crystal, symmetry, case, functional, result, observed
NbAs2, C2/m, -, DFT (PBE), magnetic moment 0.00 μB/atom, -
YTlO₂Br₂, #11, -, vdW-DF3-opt2, density 5.71 g/cm³; energy above competing phases 92 meV/atom, -
HfNiF₆, #148, -, r²SCAN+U, volume 14.2 Å³/atom, -
MgPbTl₂Te₄, #121, -, hybrid DFT (HSE06), calculated least direct gap 0.61 eV; density 7.05 g/cm³; energy above competing phases 91 meV/atom, -
MnCdSe₂, #33, -, r²SCAN+rVV10, density 5.11 g/cm³; energy above competing phases 12 meV/atom; cohesive energy 3.36 eV/atom, -
MnPtSb, F-43m, transition: Curie, r²SCAN linear response, Curie-Weiss temperature by linear response 867 K; magnon bandwidth by linear response 142 meV, Curie-Weiss temperature = 670 K
Al₅Rb₂Fr₂F₁₉, #99, -, DFT (r2SCAN), formation energy -3.62 eV/atom, -
La3HfSb5, P63/mcm, -, DFT (PBEsol), volume 27.3 Å³/atom, -
MgCa₃B₁₆O₂₈, #6, -, DFT (r2SCAN), formation energy -2.75 eV/atom, -
half-Heusler LuPtSb, F-43m, share: 40, HSE06 with 40% exact exchange, band gap by HSE06 with 40% exact exchange 0.93 eV, -
sodium metaborate, #14, -, DFT (r2SCAN), density 2.48 g/cm³; energy above competing phases 35 meV/atom; cohesive energy 5.64 eV/atom, NaBO2 (R-3c): density = 2.46 g/cm³ (298 K)
Cu₂K₂GeS₄, #21, -, hybrid DFT (HSE06), volume 23.6 Å³/atom, -
CuVO3, Cmcm, -, DFT (r2SCAN), formation energy -1.82 eV/atom, -
Fe₂Sr₃O₅Br₂, #139, -, r²SCAN+rVV10, exfoliation energy 19.6 meV/Å²; exfoliation energy without the dispersion term 4.6 meV/Å², -
Chevrel-phase Mo₃Se₄, -, no spin, DFT (r2SCAN), density 6.45 g/cm³; cohesive energy 4.46 eV/atom; states at Fermi level 0.50 per eV per atom, Mo3Se4 (R-3): density = 6.8 g/cm³ (X-ray density from lattice parameters)
CuNi₄Co₃, #139, -, DFT (r2SCAN), formation energy 0.04 eV/atom, -
AuThAs₂, #139, -, DFT (r2SCAN), volume 21.6 Å³/atom, -
CsAgO, Cmcm, -, r²SCAN+rVV10, magnetic moment 0.00 μB/atom, -
trimagnesium dibismuthide, #164, -, HSE06+D3, magnetic moment 0.00 μB/atom, -
Mo₃TeSe₄S, #156, -, r²SCAN+rVV10, volume 20.9 Å³/atom, -
InCr2VS6, R-3, -, r²SCAN+rVV10, volume 18.8 Å³/atom, -
WMnFe3Ge2, R3m, -, DFT (PBE), largest atomic moment 2.67 μB; magnetisation 0.38 T; size of the spin polarisation at Fermi level 100 %; lead of parallel spins over the best other order 2 meV per magnetic atom, -
Ti2O3, P-4m2, -, DFT (PBE), volume 9.3 Å³/atom, Ti2O3 (R-3c): volume = 10.44 Å³/atom (diffraction)
BaAuP, P63/mmc, -, r²SCAN+rVV10, magnetic moment 0.00 μB/atom, -
Ga₆Y, #125, -, DFT (PBE), volume 19.5 Å³/atom, volume = 19.07 Å³/atom (diffraction)
AgNaF₃, #9, -, hybrid DFT (HSE06), calculated band gap 2.54 eV, -
BiAg₅Se₄, #36, -, r²SCAN+D4, volume 23.1 Å³/atom, -
NiScAsO6, P312, -, r²SCAN+U, density 5.06 g/cm³; energy above competing phases 53 meV/atom, -
NiPb₂TeO₆, #12, -, DFT (r2SCAN), largest atomic moment 1.66 μB; magnetisation 0.00 T; lead of parallel spins over the best other order -28 meV per magnetic atom, -
HgLiCsS₂, #67, -, r²SCAN+rVV10, formation energy -1.04 eV/atom, -
Co₄GdB₄, #137, -, DFT (PBE), magnetic moment 0.81 μB/atom, -
PtCs₆Te₂, #71, -, DFT (PBE), density 4.12 g/cm³; energy above competing phases 9 meV/atom; cohesive energy 2.33 eV/atom, -